Calculated properties

formula	symmetry	case	measured	theory	remark	result
trigonal SnPt2S6	P-31m, #162	2D sheet, 1 ML	-	r2SCAN+D3(BJ)	-	cleaving energy 0.3 J/m^2
WMo3S6Se2	Pm	-	-	PBE	doubtful: it includes the strain energy of another functional's geometry	formation energy -0.8 eV per atom
wurtzite indium(III) antimonide(11-20) surface	-	t_film = 4.6 Å	InSb (F-43m): electron affinity 4.72 eV	PBEsol	-	electron affinity 3.7 eV
orthorhombic TiCoSi(100) surface	Pnma, #62	t_film = 9.2 Å	-	PBE	-	E_vac − EF 4.8 eV
Ti2TaNbAl12	Pmmm	neutral Ta-on-Ti antisite, 32-atom cell	-	PBEsol	-	N(E) within ~0.4 eV of EF 0.280 states/eV per atom
tetragonal rutile vanadium(IV) oxide(001) surface	-	t_film = 7.0 Å	-	WC	-	N(E) within ~0.2 eV of EF 0.440 states/eV per atom; spin polarization near EF 91.68 %; largest local magnetic moment (spin contribution) 0.917 Bohr magnetons
orthorhombic gold monobromide (AuBr)	Fddd, #70	Te_Br, +2% (110) epitaxial strain, dopant fraction 1/16	-	PBEsol	-	total spin moment ms of the cell 1 Bohr magnetons; largest local magnetic moment (spin contribution) 0.366 Bohr magnetons
tetragonal Ca3Cu2O4Cl2(101) surface	I4/mmm, #139	t_film = 7.6 Å	-	PBE	-	mean NN distance 2.208 angstrom; vertical distance between the film's topmost and bottommost nuclei 7.477 angstrom; shortest interatomic distance d_min 1.908 angstrom
rhombohedral indium gallium zinc oxide (InGaZnO4)	R3m, #160	(11-20) surface, t_film = 5.0 Å	-	PBE	-	mean NN distance 1.953 angstrom; vertical distance between the film's topmost and bottommost nuclei 3.595 angstrom; shortest interatomic distance d_min 1.854 angstrom
tetragonal RhCd2	P4/mmm, #123	(001) biaxial strain, ε∥ = -0.8%	-	RPBE	-	N(E) within ~0.4 eV of EF 0.374 states/eV per atom
trigonal In3GaN4	P3m1, #156	neutral V_N (site 3 of 4), 32-atom host supercell, chemical potentials taken from the elemental phases	-	PBE	-	formation energy 1.2 eV
CuSnO2	P4mm	sheet, 2 layers	-	rev-vdW-DF2	-	cleaving energy 0.3 J/m^2
hexagonal tungsten disulphide (WS2)	P63/mmc, #194	-	formation enthalpy -259.4 kJ/mol (C7, 298.15 K)	r2SCAN	doubtful: it includes the strain energy of another functional's geometry	formation energy -0.9 eV per atom
hexagonal Na2MgSn	P63/mmc, #194	-	a = 5.049, c = 10.095 Å (single crystal, single-crystal X-ray diffraction)	PBEsol	-	lattice parameter along the a axis 5.020 angstrom; lattice constant c 9.959 angstrom; volumetric mass density 2.888 g/cm^3; mean NN distance 3.090 angstrom; shortest interatomic distance d_min 2.898 angstrom
PtNiGe	Pmmn	(100) surface, 7.0 Å film	-	r2SCAN	-	N(E) within ~0.2 eV of EF 0.656 states/eV per atom
c-boron nitride(110) surface	-	t_film = 8.9 Å	-	PBE	doubtful: it includes the strain energy of another functional's geometry	surface energy per unit area 3.1 J/m^2